Computed values

hafnium palladium antimonide (Hf2PdSb3) (space group P-4m2) | PET-OMat-S (machine-learned potential) | ΔEf: -0.47 eV atom⁻¹
Zn2Ge2P3Sb (space group C2) | SCAN (remark: doubtful: it includes the strain energy of another functional's geometry) | ΔEf: -0.16 eV atom⁻¹
Sr2PdGa3 (space group Pmm2) | optB88-vdW (remark: doubtful: it relaxed to a cell whose proportions differ from the given one's by over 8%) | ΔEf: -0.62 eV atom⁻¹
NaK2Br3 (space group I4/mmm) | PET-MAD-S 1.6 (machine-learned potential) | ΔEf: -2.00 eV atom⁻¹
Ti-Pb compound Ti2Pb (space group Cmcm) | HSE06 (remark: doubtful: it relaxed to a cell whose proportions differ from the given one's by over 8%) | ΔEf: -0.07 eV atom⁻¹
Ag-Zn compound AgZn4 (space group C2/m) | HSE06 | ΔEf: 0.00 eV atom⁻¹
yttrium aluminum indium bromide (Y2AlInBr8) (space group P-1) | r2SCAN+rVV10 | ΔEf: -1.73 eV atom⁻¹
zinc hafnium oxide (Zn6HfO8) (space group Fm-3m) | MACE-MPA-0 (machine-learned potential) | ΔEf: -1.79 eV atom⁻¹
Na2TlPSe4 (space group I-42m) | PBEsol | ΔEf: -0.56 eV atom⁻¹
Ni-Cu-Al compound Ni2CuAl (space group P4/mmm) | TM | ΔEf: -0.39 eV atom⁻¹; vs experimental value: Ni2CuAl (alloy, Pm-3m): formation enthalpy -155.6 kJ/mol (high-temperature direct reaction calorimetry)
sodium rhodium fluoride (NaRhF6) (space group R-3) | AM05 | ΔEf: -1.86 eV atom⁻¹
ZrTa2GaC2 (space group P63mc) | PBEsol | ΔEf: -0.73 eV atom⁻¹
Ga7P3As2Sb2 (space group R3m) | LDA (remark: doubtful: it includes the strain energy of another functional's geometry) | ΔEf: -0.24 eV atom⁻¹
yttrium gallium aluminum arsenide (YGaAlAs3) (space group C2221) | HSE06 | ΔEf: -0.66 eV atom⁻¹
lead beryllium sulfide (Pb3Be2S5) (space group R-3m) | PET-OMAD-S (machine-learned potential) | ΔEf: -0.44 eV atom⁻¹
Na2SnO3 (space group C2/c) | MS0 (remark: doubtful: it includes the strain energy of another functional's geometry) | ΔEf: -1.81 eV atom⁻¹; vs experimental value: Na2SnO3 (phase not stated): formation enthalpy -276 kcal/mol, or -1.99 eV/atom (298 K)
indium gallium aluminum arsenide (In3GaAl2As6) (space group P-4m2) | TM (remark: doubtful: it includes the strain energy of another functional's geometry) | ΔEf: -0.26 eV atom⁻¹
In2AlGaN3As (space group Cm) | LDA (remark: doubtful: it includes the strain energy of another functional's geometry) | ΔEf: -0.33 eV atom⁻¹
Pd-Al compound PdAl2 (space group P-62m) | PBEsol | ΔEf: -0.61 eV atom⁻¹
platinum germanide (PtGe2) (space group Fm-3m) | HSE06 | ΔEf: -0.37 eV atom⁻¹
Li4Br2IClF4 (space group Amm2) | HSE06 (remark: doubtful: it includes the strain energy of another functional's geometry) | ΔEf: -1.88 eV atom⁻¹
TiGeO4 (space group Cmmm) | PBEsol | ΔEf: -2.46 eV atom⁻¹
CdGaSbSe (space group R3m) | HSE06 | ΔEf: -0.49 eV atom⁻¹
lanthanum yttrium gallium germanide (LaYGaGe) (space group Amm2) | r²SCAN | ΔEf: -0.86 eV atom⁻¹